DFT results

DFT-PBE gives tetragonal ordered Ge₀.₅Si₀.₅C (space group P-4m2, No. 115) (-0.75% biaxial strain in the (001) plane) a hole mass (harmonic mean over directions) of 0.409 m_e, an energy relative to the unstrained cell of 1.476 meV/atom and a mean in-plane stress, positive in tension of -2.859 GPa.
AM05 predicts that InAl4N5 (space group R-3m) (-0.75% biaxial strain in the (0001) plane) has a volume of 9 Å³ per atom.
PBE+D3(BJ) gives orthorhombic LaYTe₆ (space group Amm2, No. 38) (+0.8% biaxial strain in the (001) plane) a longest distance from La to its first shell of neighbours of 3.373 Å and a strain normal to the (001) plane of -0.490 %.
PET-OMat-S (machine-learned potential) predicts that orthorhombic yttrium orthoaluminate (space group Pnma, No. 62) (+1% uniaxial strain along [001]) has an energy relative to the unstrained cell of 0.935 meV/atom and a uniaxial stress, positive in tension of 2.863 GPa.
DFT-PBEsol gives orthorhombic PtNiSi₂ (space group Pmc2₁, No. 26) a volume of 13 Å³ per atom.
MACE-MPA-0 (machine-learned potential) predicts that wurtzite gallium arsenide (-3% biaxial strain in the (0001) plane) has a volume of 23 Å³ per atom. Measurements on unstrained GaAs (F-43m) find a volume of 22.59 Å³/atom (diffraction).
WC gives L12 Pt₃Ag (+0.5% biaxial strain in the (110) plane) a density of states within about 0.2 eV of the Fermi level of 0.878 states/eV per atom.
DFT-PBE gives orthorhombic FePt₆Zn₅B₃ (space group Cmcm, No. 63) a formation energy of -0.2 eV per atom.
DFT-PBE predicts that SnWO5 (space group Pm) (at 20 GPa) has a change in volume of -14.35 %.
EAM (force field) predicts that tetragonal PdAu₃ (space group I4/mmm, No. 139) (-1.5% uniaxial strain along [001]) has an energy relative to the unstrained cell of 0.576 meV/atom and a uniaxial stress, positive in tension of -0.733 GPa.
PBE+D3(BJ) predicts that monoclinic NbWSn₂S₈ (space group Cm, No. 8) (+2% uniaxial strain along [100]) has a lattice constant a of 12.50 Å, a lattice constant b of 6.827 Å, a lattice constant c of 6.233 Å, a density of 5.156 g/cm³, a mean distance to the nearest neighbour of 2.446 Å and a shortest distance from W to its first shell of neighbours of 2.365 Å.
SCAN gives orthorhombic PdCoSn₂ (space group Pnnm, No. 58) (remark: doubtful: it includes the strain energy of another functional's geometry) a formation energy of -0.2 eV per atom.
PBE+D3(BJ) predicts that Sb4Se3Te3 (space group C2/m) (at 3 GPa) has a volume of 27 Å³ per atom.
DFT-PBE predicts that RuNiGeSi (space group P21) (-0.5% uniaxial strain along [010]) has a volume of 13 Å³ per atom.
PW91 predicts that tetragonal ordered Cd₀.₅Zn₀.₅Se (space group P-4m2, No. 115) has a volume of 27 Å³ per atom.
DFT-PBEsol predicts that tetragonal ZrVTe₈ (space group P422, No. 89) (+1% uniaxial strain along [110], other dimensions held) has a mean distance to the nearest neighbour of 2.830 Å, a shortest distance from Te to its first shell of neighbours of 2.818 Å and a longest distance from Te to its first shell of neighbours of 2.939 Å.
DFT-PBE predicts that rhombohedral ordered Ta₀.₅Nb₀.₅C (space group R-3m, No. 166) has a volume of 11 Å³ per atom.
PBE+U gives monoclinic LiMnSi₂O₆ (space group C2/c, No. 15) a net magnetic moment of 0.4 μB per atom.
WC predicts that trigonal NbSiC₂ (space group P3m1, No. 156) has a density of states within about 0.2 eV of the Fermi level of 0.592 states/eV per atom and a mean Fermi velocity of 3.016 10⁵ m/s.
DFT-PBE gives a sheet of Hf3Se5Te (-0.8% uniaxial strain along a shortest lattice vector) an ionization potential of 5.3 eV.
DFT-PBEsol predicts that baddeleyite titanium dioxide (-0.8% biaxial strain in the (001) plane) has a mean electron effective mass of 1.79 electron masses. Experiment gives unstrained TiO2 (anatase, I41/amd) an electron mass of 1 m_e (approximate).
DFT-r2SCAN gives monoclinic Cd₄SSe₂Te (space group Pm, No. 6) a hole mass (harmonic mean over directions) of 0.271 m_e.
rSCAN predicts that Al5P2As3 (space group Imm2) (on the lattice of Ga5P2As3) (remark: doubtful) has a mean electron effective mass of 0.32 electron masses.
DFT-PBEsol predicts that orthorhombic FeCoPdNi (space group Pmmm, No. 47) (on the lattice of FePtPdNi) has a mean distance to the nearest neighbour of 2.620 Å and a mean distance from the Co site to its 12 nearest neighbours of 2.644 Å.
DFT-PBEsol gives cubic MnPtNi₆ (space group Fm-3m, No. 225) (+2.25% uniaxial strain along [001]) a density of states within about 0.2 eV of the Fermi level of 1.229 states/eV per atom, a largest spin moment on one atom of 3.439 μB, an energy relative to the unstrained cell of 3.052 meV/atom and a uniaxial stress, positive in tension of 3.978 GPa.
DFT-PBEsol predicts that BaPbTi2O6 (space group Amm2) (at 9 GPa) has a longest distance from Pb to its first shell of neighbours of 2.817 Å and a change in volume of -5.805 %.
DFT (LDA) predicts that trigonal PtHgIn (space group P3m1, No. 156) (-1.2% biaxial strain in the (0001) plane) has a density of states within about 0.2 eV of the Fermi level of 0.399 states/eV per atom.
PET-OMat-S (machine-learned potential) predicts that tetragonal RuCoNiSi₆ (space group I4mm, No. 107) (remark: without LO-TO splitting) has a highest zone-center phonon frequency of 361 cm⁻¹.
MACE-MPA-0 (machine-learned potential) gives InGaSb2 (space group P3m1) (remark: without LO-TO splitting) a highest zone-center phonon frequency of 194 cm⁻¹.
DFT-PBEsol gives eta-AuSn4 (space group Ccce) (+0.75% biaxial strain in the (010) plane) a density of states within about 0.2 eV of the Fermi level of 0.452 states/eV per atom, an energy relative to the unstrained cell of 0.459 meV/atom and a mean in-plane stress, positive in tension of 0.494 GPa.
DFT (LDA) predicts that monoclinic Ta₃IrO₈ (space group P2/m, No. 10) (remark: doubtful) has a density of states within about 0.4 eV of the Fermi level of 0.322 states/eV per atom.
r2SCAN+rVV10 predicts that hexagonal NbWMo₂Se₈ (space group P-6m2, No. 187) has a density of states within about 0.4 eV of the Fermi level of 0.223 states/eV per atom.